LDA run on BaLaScZrO₆ in P2₁/m finished: static dielectric constant ε0 = 34
r²SCAN run on Sr2Hf7O16 in R-3 finished: static dielectric constant ε0 = 18
r²SCANh run on ordered K₀.₈₇₅Na₀.₁₂₅NbO₂F₂ in P1 finished: static dielectric constant ε0 = 14
r²SCAN+U, with HSE06's ε∞ run on monoclinic Bi₃FeMo₂O₁₂ finished: static dielectric constant ε0 = 26
HSE run on Sc(C2H3O2)(OCN)F in P1 finished: static dielectric constant ε0 = 5
r²SCAN, with HSE06's ε∞ run on GdScO3 in Pnma finished: static dielectric constant ε0 = 26; vs experiment: static permittivity 23.8 (capacitance at room temperature)
r²SCAN+U run on Na₃Li₂Cu₃Ti₄O₁₂ in C2/m finished: static dielectric constant ε0 = 21
r²SCAN+U, with HSE06's ε∞ run on SrMn(CO₃)₂ in P1̄ finished: static dielectric constant ε0 = 10